First-principles data

crystal  symmetry  case  theory  remark  highest-frequency Γ mode without LO–TO splitting [cm-1]  expt.
tetragonal CsO2  I4/mmm, No. 139  biaxially strained by -2% in the (001) plane  LDA  without LO-TO splitting  1203  unstrained CsO2 (I4/mmm): highest zone-centre phonon 1134 cm⁻¹ (powder, 295 K, Raman)
SnPtSe4  -  sheet, +2.4% uniaxial strain in its plane, at right angles to a shortest lattice vector  PET-OMAD-S+D3(BJ) (machine-learned potential)  without LO-TO splitting  232  -
GeMgN2  R3m, No. 160  biaxially strained by -0.75% in the (0001) plane  r2SCAN  without LO-TO splitting  844  -
W2CrO9  Cmmm  -  PET-OMat-S (machine-learned potential)  without LO-TO splitting  871  -
hexagonal La2O3  P-3m1, No. 164  uniaxial strain ∥ [1-100]: +1.5%, transverse dimensions constant  PBEsol  without LO-TO splitting  434  unstrained La2O3 (P-3m1): highest zone-centre phonon 408 cm⁻¹ (single crystal, Raman spectroscopy)
ordered Mo0.5W0.5S2  -  nanosheet  Stillinger-Weber (force field)  without LO-TO splitting  498  -
rhombohedral GeTe  -  -  r2SCAN  without LO-TO splitting  158  highest zone-centre phonon 123 cm⁻¹ (Raman)
MgPb2S2Se  P3m1, No. 156  same cell size and shape as Pb2CdS2Se  PBEsol  without LO-TO splitting  259  -
AsGaIn2Sb2  P3m1, No. 156  P = 1.5 GPa  RPBE  without LO-TO splitting  204  -
CdGeN2  P3m1  -  SevenNet-l3i5 (machine-learned potential)  without LO-TO splitting  755  -
F4MgMn  Cmmm, No. 65  -  PBE  without LO-TO splitting  473  -
O6Pb2RuSn  Pmm2, No. 25  -  MACE-MPA-0 (machine-learned potential)  without LO-TO splitting  688  -
AsPSnZn  Pmm2, No. 25  uniaxially strained by -1% along [010]  PBE  without LO-TO splitting  302  -
In2CO  P3m1  -  PBE  without LO-TO splitting  510  -
marcasite FeS2  -  -  PBEsol  without LO-TO splitting  481  highest zone-centre phonon 455 cm⁻¹ (Raman scattering)
KLiO6Ta2  Cmmm, No. 65  -  SevenNet-0 (machine-learned potential)  without LO-TO splitting  894  -
STi  P-6m2, No. 187  uniaxially strained by -2% along [0001]  GFN1-xTB (tight binding)  without LO-TO splitting  298  -
trigonal Te  P3121, No. 152  biaxially strained by -0.75% in the (11-20) plane  PBE+D3(BJ)  without LO-TO splitting  129  unstrained Te (P3121): highest zone-centre phonon 141.2 cm⁻¹ (powder, Raman)
rock-salt CdSe  -  -  PBE  without LO-TO splitting  82  CdSe (wurtzite, P63mc): zone-centre TO phonon 169.1 cm⁻¹ (A1, Raman)
zinc-blende CdO  -  -  PET-OMat-S (machine-learned potential)  without LO-TO splitting  315  CdO (rocksalt, Fm-3m): highest zone-centre phonon 262 cm⁻¹ (infrared measurements)
Ge2GaSbTe5  Cm  -  PET-OMat-S (machine-learned potential)  without LO-TO splitting  201  -
Mg3S2Se  P-3m1  +2% biaxial strain in the (11-20) plane  LDA  without LO-TO splitting  363  -
ordered CdSe0.5Te0.5  R3m, No. 160  +2.4% biaxial (0001) strain at constant perpendicular cell length  PET-OMat-S+D3(BJ) (machine-learned potential)  without LO-TO splitting  164  -
Ag2AuCl3  P-3m1, No. 164  -  PET-OMat-S (machine-learned potential)  without LO-TO splitting  177  -